Simulation summary

crystal & space group & system & observed & functional & calculated minimum direct energy gap [eV] \\
\hline
monoclinic ordered Ga0.25Al0.75N & Cm & (001)-plane biaxial strain: -0.75% & Ga0.25Al0.75N (alloy, wurtzite, P63mc): band gap 5.25 eV (film, 300 K, deep-UV photoluminescence) & HSE06@PBE & 4.934 \\